Simulation summary

At the r²SCAN level, NbRh3 [Pm-3m] (remark: doubtful: it includes the strain energy of another functional's geometry) shows a ΔEf of -0.56 eV per atom.
At the r²SCAN level, Co₆TaTi [P6̄m2, no. 187] shows an electronic DOS in a window of about ±0.2 eV centered on the Fermi energy of 0.835 states/eV per atom, a Voigt–Reuss–Hill shear modulus of 126.7 GPa, a Young's modulus (Voigt–Reuss–Hill average) of 325.8 GPa, an elastic tensor component C11 of 425.4 GPa, an elastic tensor component C12 of 181.6 GPa and an elastic tensor component C13 of 146.5 GPa.
At the PET-OMAD-S (machine-learned potential) level, HgZnS2 [R3m] shows a Voigt–Reuss–Hill shear modulus of 22.65 GPa, a Young's modulus (Voigt–Reuss–Hill average) of 60.92 GPa, an elastic tensor component C11 of 96.15 GPa, an elastic tensor component C12 of 46.37 GPa, an elastic tensor component C13 of 46.50 GPa and an elastic tensor component C33 of 120.3 GPa.
According to MACE-MPA-0 (machine-learned potential), Al₂RhIr [P4/mmm, no. 123] has an elastic tensor component C44 of 125.3 GPa, a VRH Poisson's ratio of 0.299, a longitudinal sound velocity vl (polycrystalline) of 5.901 km/s, a polycrystalline transverse sound velocity of 3.159 km/s and an elastic-constant Debye temperature TD of 440.4 K.
At the GW (G0W0 from PBE) level, rhombohedral TiBaO₃ (-1.5% uniaxial strain along [0001]) shows a calculated lowest direct bandgap of 3.888 eV. Experiment gives unstrained TiBaO3 (tetragonal, P4mm) a smallest direct gap of 3.05 eV (single crystal, 298 K, from k^2 extrapolation, optical absorption edge).
At the GGA-PBEsol level, TaAs [P6̄2m, no. 189] shows a volume of 19.5 A^3/atom.
According to GGA-PBEsol, hexagonal diamond Si [P6₃/mmc, no. 194] (+2% biaxial strain in the (0001) plane) has a volume of 20.7 A^3/atom. When unstrained Si (Fd-3m) is measured, the volume is 20.02 Å³/atom (298 K, diffraction).
At the GGA-PBEsol level, zinc-blende GaAs [F4̄3m, no. 216] (at 3 GPa) shows a unit-cell edge length a of 5.589 Å, a calculated density of 5.504 g/cm^3, an average nearest-neighbor distance of 2.420 Å, a min. Ga–1NN distance of 2.420 Å, a maximum first-shell bond length around gallium of 2.420 Å and a volumetric change of -3.795 %. Measurements on GaAs (zincblende, F-43m) at ambient pressure find a = 5.653 Å (300 K) and a density of 5.3 g/cm³ (300 K).
According to PBE0@PBE, cubic BAs [F-43m] (-1.2% biaxial strain in the (110) plane) has a calculated band gap Eg of 2.28 eV. In experiments on unstrained BAs (zincblende, F-43m), the band gap is 1.82 eV.
At the r²SCAN level, cubic TiO₂ [Fm3̄m, no. 225] shows a ΔEf of -3.10 eV per atom. In the lab, TiO2 (rutile, P42/mnm) shows a formation enthalpy of -945 kJ/mol (298 K).
According to SCAN, CuGa₂ [P3̄m1, no. 164] has a calculated band gap Eg of 0.00 eV.
According to HSE06@PBE, Li₂CN₂ [I4/mmm, no. 139] (+2% uniaxial strain along [001]) has a calculated band gap Eg of 4.87 eV.
At the PET-OMAD-S (machine-learned potential) level, TiHf₂C₃ [P3̄m1, no. 164] shows an elastic tensor component C44 of 184.7 GPa, a VRH Poisson's ratio of 0.206, a longitudinal sound velocity vl (polycrystalline) of 6.532 km/s, a polycrystalline transverse sound velocity of 3.973 km/s and an elastic-constant Debye temperature TD of 579.3 K.
At the GGA-PBEsol level, ordered W₀.₅Mo₂.₅Pt [P4̄m2, no. 115] shows a ΔEf of -0.12 eV per atom.
According to GGA-PBEsol, ordered Mg₀.₂₅Cd₀.₇₅O [Pm3̄m, no. 221] has a polycrystalline transverse sound velocity of 2.856 km/s and an elastic-constant Debye temperature TD of 412.0 K.
At the r²SCAN level, Cu₂AgNi [I4/mmm, no. 139] (remark: doubtful) shows an electronic DOS in a window of about ±0.2 eV centered on the Fermi energy of 0.414 states/eV per atom.